Calculated properties

| compound | symmetry | system | functional | remark | result | experiment |
|---|---|---|---|---|---|---|
| stannite-type InZn2CuSe4 | - | - | r²SCAN+rVV10 | - | m*_DOS,e 0.09 m_0; hole density-of-states effective mass 1.71 m_0; minimum interband spacing to the next-higher band over near-edge electron states 1.66 eV; electron effective mass in the lightest direction 0.09 m_0; largest principal value of the conduction-band effective mass tensor 0.11 m_0; energy of the lowest opposite-spin conduction state above the conduction band minimum 0.00 eV | - |
| Sc15VC8 | P3m1 | - | r2SCAN | - | density ρ 3.25 g/cc; signed distance to the hull of all other phases (positive above) 49 meV per atom; cohesive energy (E_coh) 5.78 eV per atom; DOS(E_F) 0.45 per eV per atom | - |
| Ca3Cu3Ga8 | Immm | - | r2SCAN | - | formation energy from the elements -0.42 eV per atom | - |
| SnZnCu2Te2Se2 | C2 | - | HSE06 | - | computed smallest direct band-gap energy E_g,dir 0.60 eV | - |
| Pd5Mg4Sb4 | P-43m | - | r²SCAN+rVV10 | - | density ρ 7.33 g/cc; signed distance to the hull of all other phases (positive above) 13 meV per atom; cohesive energy (E_coh) 3.76 eV per atom; DOS(E_F) 0.36 per eV per atom | - |
| SnAgCu2 | Fm-3m | - | r2SCAN | - | net magnetic moment μ 0.00 μ_B/atom | - |
| V3GeC | Cmcm | - | PBEsol | - | cell volume per atom 11.7 A^3/atom | - |
| Re2Al | I4/mmm | (103) surface | r2SCAN | - | surface energy γ 2.93 J/m2 | - |
| HgLa3 | P63/mmc | - | PBEsol | - | incompressibility 44 GPa | - |
| L10 GaTi (211) | P4/mmm | - | LDA | - | WF 4.29 eV | - |
| SnIn2CdAs4 | I-42m | - | r²SCAN+rVV10 | - | γ (most stable face and termination) 0.68 J/m2 | - |
| Pd2YSr | P4/mmm | - | r²SCAN+rVV10 | - | cell volume per atom 23.1 A^3/atom | - |
| YNiSn | Pnma | - | r2SCAN | - | incompressibility 97 GPa | - |
| TiTa3O6 | R-3 | - | r²SCAN+rVV10 | no self-trapped carrier was found | E_ST (electron) 0.00 eV | - |
| SnSrO2 | Pmmn | - | rev-vdW-DF2 | - | computed smallest direct band-gap energy E_g,dir 1.27 eV | - |
| Ir7W | Fm-3m | - | r2SCAN | - | formation energy from the elements -0.15 eV per atom | - |
| BiDyTe | P4/nmm | - | r²SCAN+rVV10 | - | elastic shear modulus 36 GPa; elastic modulus 91 GPa | - |
| PtAgTeO6 | C2/c | - | r2SCAN | - | elastic shear modulus 41 GPa; elastic modulus 110 GPa | - |
| Nb2S | P4/nmm | - | r2SCAN | - | incompressibility 74 GPa | - |
| Lu2O2S | P-3m1 | - | G0W0 from r²SCAN | - | computed fundamental band gap from G₀W₀ 4.79 eV | optical gap 4.48 eV (at an unstated temperature, by diffuse reflectance, on a powder) |
| V16Ni4CdCu3O48 | C2 | - | HSE06 | - | density ρ 3.64 g/cc; signed distance to the hull of all other phases (positive above) 6 meV per atom | - |
| Mg3TeO6 | R-3 | - | r²SCAN+rVV10 | - | cell volume per atom 10.9 A^3/atom | - |
| ZrPbO4 | P2/c | - | r2SCAN | - | hole self-trapping energy 0.498 eV; energy of the self-trapped hole level above the valence band maximum 1.43 eV | - |
| Mg3TiNi2 | Fd-3m | (311) surface, no spin | r2SCAN | - | surface energy γ 1.61 J/m2 | - |
| CoAgS2 | R-3m | - | r2SCAN | - | density ρ 5.59 g/cc; cohesive energy (E_coh) 3.78 eV per atom | - |
| Zn11Mn3 | Cmmm | - | r2SCAN | - | formation energy from the elements -0.09 eV per atom | - |
| cubic lithium zinc antimonide | - | - | r2SCAN | - | lowest antisite pair formation energy 0.75 eV | - |
| RuSi15N32 (0001) | R-3 | - | r2SCAN | - | surface energy γ 3.44 J/m2 | - |
| SnRh3Mg3 | R-3m | - | r2SCAN | - | incompressibility 120 GPa | - |
| MoTi2Ge6 (110) | C222 | - | r2SCAN | - | surface energy γ 1.49 J/m2 | - |
| Hf4CaN6 | Cmcm | - | HSE06 | - | computed band gap E_g 1.60 eV | - |
| Sm2Te5 | Cmcm | - | r²SCAN+rVV10 | - | density ρ 7.34 g/cc; signed distance to the hull of all other phases (positive above) 1 meV per atom; DOS(E_F) 0.16 per eV per atom | - |